Simulation summary

1. Tl2Mg(CO3)2 [R-3m]: r2SCAN+rVV10 ρ_calc 6.20 g/cc, energy above the convex hull of competing phases 9 meV per atom, cohesive energy 5.24 eV/atom
2. BeSiN2 [Pmc21]: AFQMC on cohesion (with the RPA's size correction) E_coh (AFQMC) 5.91 eV/atom, ratio of the correlation contribution to the total cohesive energy 33 %
3. Li3Be2F7 [R-3]: r²SCAN ρ_calc 2.09 g/cc, energy above the convex hull of competing phases 44 meV per atom, cohesive energy 4.85 eV/atom
4. Mn4H7 [P-43m]: r²SCAN enthalpy of formation -0.06 eV/atom
5. RbFeCl3 [I4/mcm]: r²SCAN maximum on-site magnetic moment 3.46 μ_B, saturation magnetization 0.00 T, energy change from FM to the most stable non-FM ordering -94 meV per magnetic atom [measured: RbFeCl3 (P63/mmc): ordered moment 2 μB (for Fe, 1.6 K, neutron powder diffraction)]
6. MnS2 [P21/c]: GGA-PBE magnetic moment 0.00 μB/atom
7. Ba2MgHfTe5 [Cmc21]: r²SCAN computed band gap 0.68 eV
8. LuHTe [Pnma]: r2SCAN+rVV10 ρ_calc 7.63 g/cc, energy above the convex hull of competing phases 101 meV per atom, cohesive energy 4.27 eV/atom
9. KVOF3 [Cmc21]: r2SCAN+rVV10 atomic volume 14.8 A^3/atom
10. CsTl4F5 [I4/mmm]: r²SCAN enthalpy of formation -2.03 eV/atom
11. AcNbO4 [I41/a]: HSE computed smallest direct band-gap energy E_g,dir 6.16 eV, ρ_calc 6.97 g/cc, energy above the convex hull of competing phases -109 meV per atom
12. monoclinic BaBiO3 [C2/m]: r2SCAN+rVV10 ρ_calc 7.99 g/cc, cohesive energy 4.74 eV/atom [measured: BaBiO3 (orthorhombic): density 7.88 g/cm³]
13. Ga(OH)F2 [C2/c]: HSE computed band gap 5.87 eV
14. AlPaMoO7 [R3m]: r²SCAN ρ_calc 3.46 g/cc, energy above the convex hull of competing phases 93 meV per atom, cohesive energy 6.45 eV/atom
15. VMn2Sb3 [P63/mcm]: r²SCAN bulk elastic modulus 65 GPa
16. Mn2SeS [Pmc21]: HSE computed band gap 3.53 eV